Simulation summary

ZnSiN2 [R3m]
functional: PBEsol+D3(BJ)
reciprocal of the direction-averaged inverse hole effective mass: 0.581 m0

SnSi₃O₈ [C2/m], +1% (100) biaxial strain, out-of-plane dimension fixed
functional: r²SCAN
mean nearest-neighbor separation: 1.816 angstrom
minimum first-shell distance around Si: 1.772 angstrom
d_max from Si to its first coordination shell: 1.886 angstrom

LiBiHf₂O₆ [P4/mmm]
functional: GGA-PBE
remark: doubtful
reciprocal of the direction-averaged inverse hole effective mass: 1.745 m0

Ga₃AlN₂P₂ [Cmm2], +2.4% equibiaxial strain in (001)
functional: PBEsol+D3(BJ)
calculated band-gap energy: 0.0 eV

CHfSiO6 [P1], +1% biaxial strain in the (100) plane
functional: GGA-PBE
reciprocal of the direction-averaged inverse hole effective mass: 2.646 m0

LiCoF₄ [P2₁/c], -2% uniaxial deformation along [100]
functional: GGA-PBE
remark: not the ground state
volume per atom: 11 Å3/atom
experiment: unstrained LiCoF4 (P21/c): volume 10.61 Å³/atom (diffraction)

Fe₂ZrSi₂ [I4/mmm]
functional: GGA-PBEsol
ΔE_f: -0.7 eV atom⁻¹

W₂Mo₂S₃Se₅ [P3m1], -3% equibiaxial strain in (0001)
functional: LDA
reciprocal of the direction-averaged inverse hole effective mass: 1.293 m0

B20 MnGe, -1.5% equibiaxial strain in (001)
functional: GGA-PBEsol
net magnetic moment μ: 0.9 μ_B/atom
experiment: unstrained MnGe (cubic B20 (FeSi type), P213): saturation moment per atom 1 μB (ceramic, high-field magnetisation)

MnP-type NiSi [Pnma]
functional: RPBE
near-Fermi-level density of states (DOS, window half-width ≈ 0.2 eV): 0.267 states/eV per atom

ScY₂AlO₆ [R3]
functional: MACE-MPA-0 (machine-learned potential)
volume per atom: 12 Å3/atom

PrFeS₃ [Pm3̄m]
functional: PET-OMat-S (machine-learned potential)
ΔE_f: -0.9 eV atom⁻¹

Sb₂S₃, 2D sheet
functional: LAK
VBM depth below vacuum: 5.6 eV

half-Heusler YPtBi, +1% uniaxial deformation along [111]
functional: PET-MAD-S 1.6+D3(BJ) (machine-learned potential)
lowest Γ-point phonon frequency excluding acoustic modes (imaginary reported as negative): 111.0 cm⁻¹

BN [P6̄m2], +3% equibiaxial strain in (0001)
functional: r2SCAN+rVV10
remark: without LO-TO splitting
ω_max(Γ): 1208 cm⁻¹
experiment: unstrained BN (hexagonal, AA' stacking, P63/mmc): highest zone-centre phonon 1366 cm⁻¹ (Raman spectroscopy)

RuCo2 [P-3m1]
functional: GGA-PBE
remark: not the ground state
net magnetic moment μ: 0.9 μ_B/atom

Hf₂TiGeO₈ [Cm]
functional: mBJ
calculated band-gap energy: 3.8 eV

GaAlAs₂ [P3m1], P3m1 configuration, 33% heteroatomic pairs
functional: SevenNet-l3i5 (machine-learned potential)
relative energy taking the P3m1 atomic ordering with 17% unlike-species pairs as zero: -0.676 meV/atom

AgPdAl2 [Fm-3m]
functional: revPBE
remark: without LO-TO splitting
ω_max(Γ): 239 cm⁻¹

Re2SeTe3 [P3m1]
functional: r2SCAN+rVV10
net magnetic moment μ: 0.3 μ_B/atom

FeB-type MnB, ISPIN = 1
functional: GGA-PBEsol
remark: doubtful: it includes the strain energy of another functional's geometry
energy difference ΔE with respect to the ferromagnetically initialised state: 139.8 meV per Mn atom

WTi₂VO₈ [Pm]
functional: GGA-PBEsol
calculated band-gap energy: 0.0 eV

As2O3 [Fdd2]
functional: GLLB-SC
reciprocal of the direction-averaged inverse hole effective mass: 1.417 m0

Ga₂TeSe [P6̄m2]
functional: PET-OMAD-S+D3(BJ) (machine-learned potential)
compression modulus: 37 GPa